Computed values

| crystal | symmetry | system | theory | V/N [Å3/atom] | expt. |
|---|---|---|---|---|---|
| PtIn | P6_3/mmc, #194 | - | OFR2 | 20.1 | - |
| In5Ga2P7 | R3m, #160 | - | r2SCAN+D4 | 23.9 | - |
| Al3B2P5 | Imm2, #44 | - | SevenNet-0 (machine-learned potential) | 16.8 | - |
| Tl3H2F | Immm | at 1.5 GPa | DFT-PBEsol | 17.3 | - |
| wurtzite GaN | P63mc | - | DFT-r2SCAN | 11.4 | volume 11.52 Å³/atom (diffraction) |
| ZrTiPd | P4/nmm, #129 | (001) plane strained biaxially by -0.8% | optPBE-vdW | 18.2 | - |
| InB5Sb6 | P3m1, #156 | - | PET-OMAD-S (machine-learned potential) | 20.1 | - |
| CrB-type ScSi | - | at a pressure of 2.5 GPa | HSEsol | 17.2 | - |
| ordered Ga0.25Al0.75As | I-42m, #121 | - | PET-OMAD-S (machine-learned potential) | 22.9 | - |
| Sc2NiBi | Amm2, #38 | - | AM05 | 20.5 | - |
| YC3O6H3 | R3m, #160 | - | DFT-r2SCAN | 9.4 | - |
| SrCaHgGe | I-4m2, #119 | - | r2SCANh | 27.5 | - |
| Mg3Sc2Rh | P4/mmm, #123 | - | MACE-MPA-0 (machine-learned potential) | 21.3 | - |
| stannite CuZn2GaSe4 | I-42m, #121 | - | DFT-r2SCAN | 22.3 | - |
| InSnF5 | Immm, #71 | (001) plane strained biaxially by -0.75% | DFT-PBEsol | 20.1 | - |
| SnSi6C | P3m1 | at 10 GPa | DFT-PBEsol | 17.2 | - |